Computed values

Formula & Symmetry & System & Method & Calculated electronic band gap [eV] & lab value \\
\hline
tetragonal HfIn2Ti3 & P4/mmm, tetragonal & - & HSE06 hybrid DFT & 0.00 & - \\
ZnAgAsO4 & Cmcm & - & r2SCAN meta-GGA & 1.13 & - \\
trigonal PtTe2 & P-3m1, trigonal & +1% uniaxial strain along [11-20], other dimensions held & r²SCAN+SOC & 0.00 & PtTe2 (layered 1T, P-3m1): band gap 0.5 eV (monolayer, scanning tunneling spectroscopy) \\
trigonal BiCuIn2Sn & P3m1, trigonal & - & revTPSS & 0.00 & - \\
Ti2WIn & P4/mmm & +3% uniaxial strain along [110], other dimensions held & HSE03+SOC & 0.00 & - \\
rhombohedral C3Si7 & R3m, rhombohedral & - & DFT (PBEsol) & 0.00 & - \\
orthorhombic F7KLuY & Amm2, orthorhombic & - & DD-PBE0 & 12.03 & - \\
rhombohedral Al3GaO8Zn2 & R-3m, rhombohedral & +1.2% biaxial strain in the (0001) plane & HSE06 hybrid DFT & 5.35 & - \\
rhombohedral Cu3InMg3 & R-3m, rhombohedral & - & HSE06 hybrid DFT & 0.00 & - \\
rhombohedral CuNbO3 & R-3, rhombohedral & on the lattice of CuVO3 & DFT (PBEsol) & 0.78 & unstrained CuNbO3 (C2/m): band gap 2.0 eV (approximate value) \\
AgBiCl6Cs2 double perovskite & Fm-3m, cubic & -1.6% biaxial strain in the (001) plane & HSE06 hybrid DFT & 2.69 & unstrained AgBiCl6Cs2 (elpasolite (double perovskite), Fm-3m): band gap 2.77 eV (powder, indirect) \\
WC-type CTa & - & +3.38% shear strain between [11-20] and [1-100] & HSE06 hybrid DFT & 0.00 & - \\
tetragonal CoFeSn4 & I422, tetragonal & - & PBEsol+DMFT & 0.00 & - \\
rhombohedral CoMoRu4 & R3, rhombohedral & +1.6% biaxial strain in the (0001) plane, other dimensions held & HSE06 hybrid DFT & 0.00 & - \\
InGaY2N4 & R3m & +1.2% uniaxial strain along [11-20] & DFT-LDA & 0.76 & - \\
zinc-blende MgSe & F-43m, cubic & -1.6% biaxial strain in the (001) plane & GLLB-SC & 5.01 & unstrained MgSe (zinc blende, F-43m): band gap 4.05 eV (300 K) \\
hexagonal NPdTi2 & P63/mmc, hexagonal & - & HISS & 0.00 & - \\
tetragonal PTa & I41md, tetragonal & - & TM & 0.00 & band gap 0 eV (metallic, no gap) \\
tetragonal AlGe2LaRu2 & P4mm, tetragonal & - & r2SCAN meta-GGA & 0.00 & - \\
L12 GeMn3 & Pm-3m, cubic & +2% biaxial strain in the (001) plane, other dimensions held & HSE06 hybrid DFT & 0.00 & unstrained GeMn3 (phase not stated): band gap 0 eV (a metal, no gap) \\
chalcopyrite MgP2Si & - & -1% uniaxial strain along [110] & HSE06 hybrid DFT & 2.04 & unstrained MgP2Si (chalcopyrite, I-42d): band gap 2.34 eV (UV-vis-NIR transmittance) \\
tetragonal Ru5Si4W & P4/mmm, tetragonal & - & AM05 & 0.00 & - \\
trigonal InNaSe2 & P-3m1, trigonal & -3% biaxial strain in the (0001) plane, other dimensions held & MN15-L & 1.76 & - \\
tetragonal As2GaIn2P & I-4m2, tetragonal & - & HSE06 hybrid DFT & 0.87 & - \\